{"formula": "perovskite KMgF3", "sg": "Pm-3m", "xc": "AM05", "mean atomic volume [Å³ per atom]": 13.0, "observed": "volume 12.70 Å³/atom (diffraction)"}
{"formula": "MoSeTe", "sg": "Cm", "case": "(100) plane strained biaxially by -1%", "xc": "rev-vdW-DF2", "calculated lowest direct band-gap energy E_dir [eV]": 0.864}
{"formula": "potassium hafnium sulfide (KHfS2)", "sg": "R-3m", "xc": "r2SCAN", "C13 [GPa]": 37.66, "C33 [GPa]": 111.6, "C44 [GPa]": 43.36, "Poisson's ratio (Hill)": 0.236, "vL (polycrystal) [km/s]": 4.737, "transverse acoustic velocity vT in polycrystalline form [km/s]": 2.783}
{"formula": "C8H20Cu2I2N4S4", "sg": "P-1", "case": "(010) plane strained biaxially by +1.5%", "xc": "r2SCAN+D3(BJ)", "calculated lowest direct band-gap energy E_dir [eV]": 2.220}